Simulation summary

compound  symmetry  case  experiment  functional  remark  result
TiNbGe2Si2  C2  (100) surface, 8.5 Å film  -  DFT-PBEsol  -  mean nearest-neighbor separation 2.551 angstrom; slab thickness d between the centres of the outermost atoms 6.729 angstrom; minimum atomic pair distance r_min 2.473 angstrom
WMo2S6  Cm  Fe substituting for Mo (site 2 of 2), 1 in 6  -  PBE+D3(BJ)  -  calculated HOMO-LUMO gap 0.000 eV
Sc2Te3  -  As substituting for Te (6-fold site) in a sheet, 8.33% As  -  revTPSS  -  electron work function 5.60 eV
AuAg  #166  (11-20) face, 7.2 Å film  -  DFT-PBEsol  -  specific surface energy 1.20 J m⁻²
Hf2ZrSnTi4O16  #5  -  -  SevenNet-0+D3(BJ) (machine-learned potential)  doubtful: it relaxed to a cell whose proportions differ from the given one's by over 8%  B_0 202 GPa
GeBiSbTe4  #6  -  GeBiSbTe4 (trigonal, R-3m): band gap = 0.2 eV  DFT-HSE06  doubtful: the step to a band edge, which was taken from another method's bands, may not hold here  calculated VBM–CBM gap 0.50 eV
BAs  #194  2D sheet, 2 layers  bulk BAs (cubic (zinc blende), F-43m): band gap = 1.82 eV (single crystal, 300 K, UV-visible absorption)  rev-vdW-DF2  -  calculated VBM–CBM gap 0.32 eV
Ti2CO2  #119  (100) face, 9.8 Å film  -  DFT-PBE  doubtful: it includes the strain energy of another functional's geometry  specific surface energy 0.94 J m⁻²
HfTi2N3  #139  (110) face, 8.7 Å film  -  DFT-PBE  -  N(E) within ~0.2 eV of E_F 0.464 states/eV per atom
ordered Cd0.5Zn0.5S  #156  (11-20) face, 7.9 Å film  -  WC  -  specific surface energy 0.42 J m⁻²
ordered Mg0.5Cd0.5ZnGeO4  #44  -  -  DFT-PBEsol  -  density ρ 5.775 g/cm^3; mean nearest-neighbor separation 1.949 angstrom; a 5.934 angstrom; lattice parameter b 5.997 angstrom; cell length c 8.737 angstrom; average distance d_avg from Cd to the 4 nearest atoms 2.109 angstrom
BiSb5Te9  #1  neutral antisite Sb on the Te sublattice (site 9 of 9), 30-atom cell, from the pure elements  -  r²SCAN+D3(BJ)  -  formation enthalpy 0.86 eV
Ga5Al2PAs6  #8  Te on the As site (site 5 of 6), 1 in 18  -  PBE+D4  doubtful: it includes the strain energy of another functional's geometry  substitutional energy 0.99 eV
Th2Cu  #140  -  volume = 26.00 Å³/atom (diffraction)  DFT-PBEsol  -  atomic volume 24.4 Å^3/atom
ordered LiCl0.75Br0.25  #65  neutral Li vacancy defect (next to 1 Br and 5 Cl), 32-atom cell  -  DFT-PBE  doubtful: the moment doesn't fit the electron count, so bands are partly filled on this k-mesh  total magnetization of the cell 0.808 μ_B; highest spin moment of any atom 0.136 μ_B
ordered SnS0.5Se1.5  #8  2D sheet, 1 layer  -  r²SCAN+D3(BJ)  -  cleavage energy 0.29 J m⁻²
Y2GeI2  R-3m  sheet, 1 layer  -  PET-OMAD-S (machine-learned potential)  doubtful: it includes the strain energy of another functional's geometry  formation energy -1.37 eV atom⁻¹
rocksalt TiN  #225  (001) face, 8.4 Å film  -  DFT (LDA)  -  specific surface energy 1.82 J m⁻²
ordered In0.5Al0.5N  #156  C on the N site (site 5 of 6), 5.56% C  -  PBE+D3(BJ)  doubtful  total magnetization of the cell 0.008 μ_B; highest spin moment of any atom 0.002 μ_B
ordered InSe0.5S0.5  -  neutral antisite In on the Se sublattice in a sheet, 36-atom cell  -  PBE+D3  doubtful  total magnetization of the cell 0.499 μ_B; highest spin moment of any atom 0.081 μ_B
TaP4  #15  (001) face, 11.1 Å film  -  MACE-MPA-0 (machine-learned potential)  -  specific surface energy 0.96 J m⁻²
cubic SnTe  -  Br on the Te site, 1 in 16  -  DFT-PBEsol  -  a 6.284 angstrom; average bond length at the dopant site (6 nearest neighbors) 3.198 angstrom; ΔV/V (per-atom volumes) 0.292 %
Mg4HfN4  #215  neutral antisite Hf on the Mg sublattice (site 1 of 2), 36-atom cell  -  DFT-PBEsol  doubtful: the moment doesn't fit the electron count, so bands are partly filled on this k-mesh  total magnetization of the cell 0.741 μ_B; highest spin moment of any atom 0.089 μ_B
Ag2CuSn  #31  (100) face, 4.6 Å film  -  DFT-r2SCAN  doubtful  N(E) within ~0.2 eV of E_F 0.481 states/eV per atom
PtGe2  Pnnm  Ga substituting for Ge, under +1% of biaxial strain in the (100) plane, 6.25% Ga  -  DFT-PBE  -  a 5.790 angstrom; lattice parameter b 6.344 angstrom; cell length c 3.009 angstrom; average bond length at the dopant site (4 nearest neighbors) 2.591 angstrom; ΔV/V (per-atom volumes) 0.385 %
In3Ga3As4Sb2  #1  neutral antisite In on the Ga sublattice (next to 3 As and 1 Sb), 24-atom cell, from the pure elements  -  DFT-PBEsol  -  formation enthalpy 0.11 eV
Ag5HgSn2  Pm  Cd substituting for Sn (site 1 of 2), 1 in 8  -  DFT (LDA)  doubtful: it includes the strain energy of another functional's geometry  substitutional energy -0.43 eV
ordered LiGaSi0.5Ge0.5  #115  neutral antisite Ga on the Si sublattice, 24-atom cell, from the pure elements  -  DFT-r2SCAN  -  formation enthalpy -0.25 eV
BaSrTiSnO6  Pmmm  -  -  DFT-r2SCAN  doubtful: the cell and its end members may not have kept one structure  enthalpy of mixing ΔH_mix from the P4/mmm end members Ba2TiSnO6 and Sr2TiSnO6 2.717 meV/atom
ordered AlP0.2As0.8  #160  -  -  PET-MAD-S 1.6 (machine-learned potential)  -  formation energy -0.63 eV atom⁻¹
ordered Mg0.25Cd0.25Zn0.5O  #38  (010) face, 8.0 Å film  -  PBE+D3(BJ)  -  electron work function 4.93 eV
TaW3Si8  #123  -  -  vdW-DF-cx  -  N(E) within ~0.4 eV of E_F 0.224 states/eV per atom